Hg4PbS3Se2 in I4mm by HSE06 hybrid DFT → calculated energy gap 0.00 eV
Be2GeSb4Sn in I-4 by DFT (PBEsol) → ΔEf 0.06 eV atom⁻¹
Sn4Ge2STe5 in P3m1 by MACE-MPA-0 (machine-learned potential) (remark: without LO-TO splitting) → maximum zone-center phonon frequency (no LO-TO splitting) 191 cm⁻¹
IrCo2AgAl4 in R-3m by MACE-MPA-0 (machine-learned potential) → cell volume per atom 13.3 Å³/atom
HfN in P-62m, +3% biaxial strain parallel to (0001), zero out-of-plane strain by SOGGA → electronic density of states near the Fermi level (within about 0.2 eV) 0.656 states/eV per atom, E(ε) − E(0) 36.73 meV/atom, average in-plane stress (tensile positive) 15.10 GPa
Ni2PtSi in I-4m2 by r2SCAN meta-GGA → theoretical density 11.88 g/cm^3, average nearest-neighbor distance 2.538 Å, cell length a 3.701 Å, c lattice constant 6.951 Å, average Si-site bond length (12 nearest neighbors) 2.565 Å
Co5Lu in P6/mmm by WC (remark: doubtful: it includes the strain energy of another functional's geometry) → ΔEf -0.11 eV atom⁻¹
hexagonal WC in P-6m2 by DFT (PBEsol) → electronic density of states near the Fermi level (within about 0.2 eV) 0.146 states/eV per atom, G_Hill 296.8 GPa, Young's modulus (Voigt–Reuss–Hill average) 717.4 GPa, stiffness matrix element C11 738.6 GPa, stiffness matrix element C12 243.3 GPa, stiffness matrix element C13 189.6 GPa [experiment: shear modulus 270 GPa (ceramic, typical value), Young's modulus 720 GPa (hexagonal), C11 720 GPa (single crystal), C12 254 GPa (single crystal), C13 267 GPa (single crystal)]
BaSrPbF6 in Imm2, -1% uniaxial strain along [100] by r2SCAN meta-GGA → cell volume per atom 17.6 Å³/atom
As4BaCaMn4 in Pm by DFT (PBEsol) → net magnetization 0.01 μ_B/atom
C4Cl4S3 in P-1, +0.75% (001) biaxial strain by HSE06+D3 → cell length a 7.933 Å, lattice constant b 8.126 Å, c lattice constant 8.775 Å, theoretical density 1.886 g/cm^3, average nearest-neighbor distance 1.645 Å, min. Cl–1NN distance 1.682 Å
CoNiP4W2 in P-3m1, sheared by +1.5% between the [0001] and [1-100] axes by DFT-LDA → electronic density of states near the Fermi level (within about 0.2 eV) 0.331 states/eV per atom
GaNi5P in P4/mmm by HSE06 hybrid DFT → ΔEf -0.48 eV atom⁻¹
AgScSe2 in P3m1, on the lattice of AgAlSe2 by SCAN → hole eff. mass (directional harmonic avg.) 0.312 mₑ
Ag2BaCu2EuGe4 in C222, uniaxial strain ε = -1% along [001] by HISS → calculated energy gap 0.00 eV
CoMnNi14 in Amm2, uniaxial strain ε = -2.4% along [010] by DFT (PBEsol) → cell volume per atom 10.4 Å³/atom
Se2Zr in Pca2_1 by GLLB-SC → calculated direct gap Eg,dir 1.547 eV [experiment: Se2Zr (P-3m1): smallest direct gap 1.61 eV]
BCZr2 in Cmcm by r2SCAN meta-GGA → theoretical density 6.311 g/cm^3, average nearest-neighbor distance 2.186 Å, cell length a 3.429 Å, lattice constant b 19.28 Å, c lattice constant 3.268 Å, average C-site bond length (6 nearest neighbors) 2.342 Å
Fe7Ni2 in P-3m1, +1.2% biaxial strain in the (0001) plane by PET-OMat-S (machine-learned potential) → E(ε) − E(0) 3.499 meV/atom, average in-plane stress (tensile positive) 3.998 GPa
Mg4Pt2PdAu in R-3m by HISS → cell volume per atom 16.1 Å³/atom
Ga5LuNi in P4/mmm, +1.5% (001) biaxial strain by HSE12s → cell volume per atom 17.3 Å³/atom
tetragonal double perovskite AgAuCl6Cs2, +2.4% strain along the [001] axis, no transverse cell relaxation by optB88-vdW → hole eff. mass (directional harmonic avg.) 0.369 mₑ
Ca2CdAuZn4 in Pm by PET-MAD-S 1.6 (machine-learned potential) → B0 59 GPa
2H-WS2 in P63/mmc, +1.2% shear strain between [11-20] and [1-100] by r²SCAN+D3(BJ) → hole eff. mass (directional harmonic avg.) 0.643 mₑ, E(ε) − E(0) 0.801 meV/atom, tangential stress 1.190 GPa [experiment: WS2 (single-layer 2H, P63/mmc): hole mass 0.45 m_e (monolayer, doped, 85 K, ARPES)]
AlAs3GaIn4N3 in Cm, external pressure of 10 GPa by DFT (PBEsol) → electronic density of states near the Fermi level (within about 0.4 eV) 0.182 states/eV per atom
LiNaS4Sc2 in P3m1, external pressure of 8 GPa by DFT-LDA → calculated energy gap 1.08 eV
Sr2CuSb2O8 in C2/m, on the lattice of Sr2CuP2O8 by r2SCAN meta-GGA → highest spin moment of any atom 0.631 μB, median ħω of optical transitions 8.827 eV
AuCd2Zn3 in R-3m by r2SCAN meta-GGA → theoretical density 10.03 g/cm^3, average nearest-neighbor distance 2.765 Å, cell length a 5.274 Å, c lattice constant 12.75 Å, average Cd-site bond length (16 nearest neighbors) 3.113 Å
CuPt5 in P4/mmm by vdW-DF-cx → cell volume per atom 14.6 Å³/atom
HfS2Se4Zr2 in P3m1, +0.75% (0001) biaxial strain by r²SCAN+rVV10 → strong optical absorption onset E_onset at 10 μm⁻¹ 1.702 eV, 589 nm reflectivity 41.80 %, refractive index at 589 nm 3.988, extinction coefficient k at 589 nm 1.590, refractive index at 193 nm 1.814, extinction coefficient k at 193 nm 2.099
Al4GaN5 in I4/m, uniaxial strain ε = -3% along [100] by HSE06 hybrid DFT → CBM effective mass 0.38 mₑ
HgLuPb in P6_3/mmc by DFT (PBEsol) → lowest optical phonon frequency at Γ (imaginary shown as negative) -32.39 cm⁻¹